Calculated properties

BaNi$_2$Al$_9$ (space group #191) / DFT (PBE) (remark: doubtful: it includes the strain energy of another functional's geometry) / formation energy: -0.37 eV per atom
AgAl3 (space group C2/m), (010) surface, 8.9 Å film / DFT (PBE) / density of states within about 0.2 eV of the Fermi level: 0.350 states/eV per atom
LaBiS3 (space group P3m1), (11-20) surface, 9.2 Å film / DFT (PBE) / electron affinity: 3.24 eV
BaSrTiSnO$_6$ (space group #216) / DFT-LDA (remark: doubtful: the cell and its end members may not have kept one structure) / energy of mixing from Ba2TiSnO6 and Sr2TiSnO6 in the Fm-3m structure: 6.073 meV/atom
orthorhombic germanium monosulfide, two-dimensional crystal, 4 layers / DFT-LDA / ionization potential: 5.11 eV [measured: GeS (orthorhombic (GeS-type, Pnma)): ionisation energy = 5.7 eV (photoemission)]
tiemannite (mercuric selenide), (110) slab, 17.4 Å film / DFT-LDA (remark: doubtful: it includes the strain energy of another functional's geometry) / surface energy: 0.31 J/m²
BaSrHfTiO$_6$ (space group #216), point defect La$_{\mathrm{Ba}}$, 1 in 4 / r²SCAN+D3(BJ) (remark: doubtful) / net spin moment of the cell: 0.001 μB / largest spin moment on one atom: 0.000 μB
germanium monotelluride (space group #72), two-dimensional crystal, 2 layers / rev-vdW-DF2 / cleavage energy: 0.17 J/m²